Within r2SCANh, tellurobismuthite (bismuth(III) telluride) is found to have an E_f of -0.27 eV per atom. In experiments on it, the formation enthalpy is -77.38 kJ/mol (273 K, metal solution calorimetry). monazite-type lead chromate was studied in SCAN, where its mean atomic volume equals 14.6 Å³/atom. In the lab, it shows a volume of 14.62 Å³/atom (diffraction). cesium silver bismuth chloride double perovskite in Fm-3m, no. 225 was studied in LDA, where its K0 equals 38 GPa. tetragonal lanthanum oxychloride in P4/nmm, no. 129 was studied in SCAN, where its mean atomic volume equals 19.4 Å³/atom. As measured, it has a volume of 19.46 Å³/atom (diffraction). Within PBE0, beta-dimolybdenum nitride is found to have a shear modulus (isotropic average) of 114 GPa, an effective isotropic Young modulus Y of 308 GPa, an isotropic Poisson's ratio of 0.350, a c11 of 616 GPa, a c12 of 170 GPa and a c13 of 276 GPa. In experiments on Mo2N (fcc, Fm-3m), the Young's modulus is 401 GPa (film, nanoindentation). Within r2SCAN, corrected for spin-orbit coupling, chalcostibite CuSbS2 in Pnma is found to have an E_f of -0.31 eV per atom. Experimentally, it has a formation enthalpy of -126.9 kJ/mol (powder, 298 K, EMF with a Cu+ solid electrolyte). cubic CoSe2 in Pa-3 was studied in vdW-DF3-opt2, where its mean atomic volume equals 16.2 Å³/atom. Measurements on it find a volume of 16.76 Å³/atom (diffraction). ZrSiS in P4/nmm was studied in r2SCANh, where its K0 equals 138 GPa. In the lab, ZrSiS (P4/nmm) shows a bulk modulus of 141 GPa (tetragonal PbFCl-type, high-pressure synchrotron XRD). Cu12Sb4S13 in I-43m was studied in PBEsol, where its mean atomic volume equals 18.2 Å³/atom. In the lab, it shows a volume of 19.00 Å³/atom (295 K, diffraction). pyrite-type RuS2 in Pa-3 was studied in PBE0, where its computed smallest valence-to-conduction band separation at the same k-point equals 3.16 eV. In experiments on it, the smallest direct gap is 1.85 eV. Within revPBE+D3, γ-Ni31Si12 is found to have a magnetization M of 0.00 Bohr magnetons per atom. L12 PdAu3 in Pm-3m, no. 221 was studied in r²SCAN, where its E_f equals -0.08 eV per atom. In the lab, PdAu3 (alloy, Fm-3m) shows a formation enthalpy of -32 kJ/mol, or -0.082 eV/atom (298 K, direct reaction calorimetry). Within rVV10, Ba2SmInTe5 in Cmc21, no. 36 (remark: 4f levels left out) is found to have a computed smallest valence-to-conduction band separation at the same k-point of 0.49 eV. orthorhombic OsB2 in Pmmn was studied in optB88-vdW, where its E_f equals -0.17 eV per atom. ErCl3 in C2/m was studied in BLYP (remark: it relaxed far from the starting structure), where its E_f equals -2.42 eV per atom. Measurements on it find a formation enthalpy of -998.7 kJ/mol (298 K). dioptase (CuSiO3·H2O) was studied in PBE0, where its computed electronic band gap equals 5.11 eV. In the lab, CuSiO3·H2O (R-3) shows a band gap of 3.8 eV (rhombohedral dioptase, hexahydrate, powder, 300 K, UV-VIS reflectance).